First-principles data

## LiCrO2 in C2/c
r2SCAN+U results
enthalpy of formation: -2.36 eV per atom

## Bi2Cu2Se5 in P-3m1, trigonal
r2SCAN+rVV10 results
enthalpy of formation: -0.28 eV per atom

## Zr3Co2Pd2In2Sb in I-4m2, tetragonal
BEEF-vdW results
enthalpy of formation: -0.43 eV per atom

## MgInZrN3 in Pmma, orthorhombic
r²SCAN results
enthalpy of formation: -1.03 eV per atom

## La2NbAg in P4/nmm, tetragonal
r²SCAN results
enthalpy of formation: -0.02 eV per atom

## Mn4Si3 in P-31m, trigonal
r²SCAN results
enthalpy of formation: -0.27 eV per atom

## PbAuInO5 in P-4c2
r2SCAN+rVV10 results
enthalpy of formation: -1.01 eV per atom

## La2Ni2Se5 in Cmc21, orthorhombic
r2SCAN+rVV10 results
enthalpy of formation: -1.40 eV per atom

## SrZr2As3 in P-3m1, trigonal
SCAN results
enthalpy of formation: -1.30 eV per atom

## Ba4Mn2TaSbO11F in I41md, tetragonal
r²SCAN results
enthalpy of formation: -2.81 eV per atom

## MgSbTe in R3m, rhombohedral
r2SCAN+rVV10 results
enthalpy of formation: -0.65 eV per atom

## Y4TiSb5 in P-3m1
r2SCAN+rVV10 results
enthalpy of formation: -1.22 eV per atom

## CaNb2S6 in P21/c, monoclinic
r²SCAN results
enthalpy of formation: -1.31 eV per atom

## Cr2VO5 in P21/c, monoclinic
r2SCAN+U results
enthalpy of formation: -2.38 eV per atom

## AlMo3O6 in C2/m, monoclinic
r²SCAN results
enthalpy of formation: -2.10 eV per atom

## VO(OH) in Pna21, orthorhombic
r²SCAN results
enthalpy of formation: -2.04 eV per atom

## Ir4B in P21/m, monoclinic
r²SCAN results
enthalpy of formation: -0.07 eV per atom

## SrIn2GeO6 in P21/c, monoclinic
r²SCAN results
enthalpy of formation: -2.12 eV per atom

## Sc2NiGa in Fm-3m, cubic
r²SCAN results
enthalpy of formation: -0.55 eV per atom

## Be19B2C9 in P63mc
r2SCANh results
enthalpy of formation: -0.24 eV per atom

## HfCO4 in I41/amd
r2SCAN+rVV10 results
enthalpy of formation: -2.53 eV per atom

## PdOs2O6 in Immm, orthorhombic
r²SCAN results
enthalpy of formation: -0.94 eV per atom

## TeSO in P1, triclinic
r2SCAN+rVV10 results
enthalpy of formation: -0.55 eV per atom

## V6Rh7Bi7 in P1
r2SCAN+rVV10 results
enthalpy of formation: -0.12 eV per atom

## AsP in P213, cubic
r²SCAN results
enthalpy of formation: 0.09 eV per atom

## Sc2MoN in Pmm2, orthorhombic
r²SCAN results
enthalpy of formation: -1.08 eV per atom

## Nb5S2 in I4/mmm
r2SCAN+rVV10 results
enthalpy of formation: -0.68 eV per atom

## Sb2O5 in C2/c, monoclinic
r²SCAN results
enthalpy of formation: -1.42 eV per atom
lab value: formation enthalpy -971.9 kJ/mol (298 K, Barin thermochemical tables)

## Be3(BO3)(CO3)(OH) in P21
HSE results
enthalpy of formation: -2.27 eV per atom

## BaLa5Ir3 in P21/m, monoclinic
r²SCAN results
enthalpy of formation: -0.56 eV per atom

## Li2NiGeO4 in Imma, orthorhombic
r2SCAN+U results
enthalpy of formation: -1.92 eV per atom

## CrMoO3 in P-3, trigonal
r2SCAN+U results
enthalpy of formation: -2.14 eV per atom